DFT results

crystal	space group	case	lab value	functional	remark	result
Hf3S5Se	-	ultrathin sheet, -0.75% biaxial strain in its plane	-	DFT (PBEsol)	without LO-TO splitting	highest-frequency Γ mode without LO–TO splitting 324 cm^-1
Nb2SSe2Te	P3m1	+1% biaxial strain in the (0001) plane	-	DFT-LDA	-	calculated bandgap 0.00 eV
Hf3N2	R3m	+0.8% biaxial strain in the (10-10) plane	-	DFT (PBEsol)	-	average DOS within approximately ±0.2 eV of the Fermi level 0.559 states/eV per atom; energy relative to the unstrained structure 2.071 meV per atom; average in-plane stress (tensile positive) 3.293 GPa
PtPdCoMn	Pmm2	-	-	MACE-MPA-0 (machine-learned potential)	not the ground state	lowest zone-center optical phonon frequency (negative if imaginary) 97.32 cm^-1
ordered Sb2Se0.75Te0.25	P3m1	-2.4% biaxial strain in the (0001) plane	-	PET-OMat-S (machine-learned potential)	doubtful: it relaxed to a cell whose proportions differ from the given one's by over 8%	mean atomic volume 29.1 A^3/atom
ordered In0.5Ga1.5O3	Cm	-1.6% biaxial strain in the (100) plane	-	DFT (PBEsol)	-	mean atomic volume 11.3 A^3/atom
AlCu	P21/m	-1% biaxial strain in the (010) plane	unstrained AlCu (C2/m): volume = 14.03 Å³/atom (diffraction)	PET-MAD-S 1.6 (machine-learned potential)	-	mean atomic volume 13.3 A^3/atom
NaKH2S2	Pm	-0.5% biaxial strain in the (001) plane	-	r2SCAN meta-GGA	-	mean atomic volume 20.3 A^3/atom
BST50	Pm	-	-	DFT (PBE)	-	a-axis lattice constant 4.035 Å; b lattice parameter 3.962 Å; c lattice constant 8.058 Å; mass per unit volume 5.372 g cm⁻³; average nearest-neighbor distance 2.063 Å; β (conventional cell) 90.35 °
Ru8La3B6	Fmmm	-	-	BLYP	-	average DOS within approximately ±0.4 eV of the Fermi level 0.672 states/eV per atom
LiHfTeSe	R3m	at 8 GPa	-	DFT (PBEsol)	-	mean atomic volume 19.0 A^3/atom
InAlO3	R3m	+1.6% uniaxial strain along [0001], other dimensions held	-	SevenNet-l3i5+D3(BJ) (machine-learned potential)	-	energy relative to the unstrained structure 2.624 meV per atom; stress along the uniaxial loading direction (positive for tension) 4.694 GPa
ordered Ge0.25Si0.75O2	Cmmm	-	-	rigid-ion Morse (force field)	-	mean atomic volume 8.6 A^3/atom
ReW3S2Se6	P3m1	-	-	rev-vdW-DF2	-	calculated bandgap 0.00 eV
AlRhMnTa	F-43m	-	-	DFT (PBE)	-	mean atomic volume 14.1 A^3/atom
wurtzite boron phosphide	-	at 5 GPa	BP (sphalerite) at ambient pressure: band gap = 2.1 eV (298 K, approximate)	HSE06@PBE	-	calculated bandgap 1.45 eV
W3VGe2Si6	Cm	-	-	DFT (PBEsol)	-	mean atomic volume 13.6 A^3/atom
CuAu-ordered copper indium telluride	-	-	CuInTe2 (I-42d): volume = 29.33 Å³/atom (diffraction)	PET-OMat-S (machine-learned potential)	-	mean atomic volume 31.2 A^3/atom
cubic perovskite strontium stannate	-	-	-	PET-OMat-S (machine-learned potential)	-	G_VRH 86.63 GPa; Hill-averaged Young's modulus 216.0 GPa; elastic stiffness constant C11 274.2 GPa; elastic stiffness constant C12 76.18 GPa; elastic stiffness constant C44 79.24 GPa; ν_H 0.247
ordered TiCl1.5I1.5	Amm2	+0.5% uniaxial strain along [100]	-	optB88-vdW	-	net spin moment 0.00 Bohr magnetons per atom
Co5Fe2	I4/mmm	-0.5% biaxial strain in the (001) plane	-	DFT-LDA	doubtful	average DOS within approximately ±0.2 eV of the Fermi level 1.534 states/eV per atom; spin polarisation in the vicinity of the Fermi level -11.33 %; maximum spin magnetic moment on a single atom 1.318 μ_B; energy relative to the unstrained structure 0.694 meV per atom; average in-plane stress (tensile positive) -2.248 GPa
AlInS3	P63/mmc	-	-	DFT (PBE)	-	mean atomic volume 21.1 A^3/atom
Mg2CdZn3O6	Cm	-	-	r2SCAN meta-GGA	-	mean atomic volume 12.5 A^3/atom
MnRuCo2Pb2	P-3m1	-	-	DFT-LDA	-	net spin moment 0.90 Bohr magnetons per atom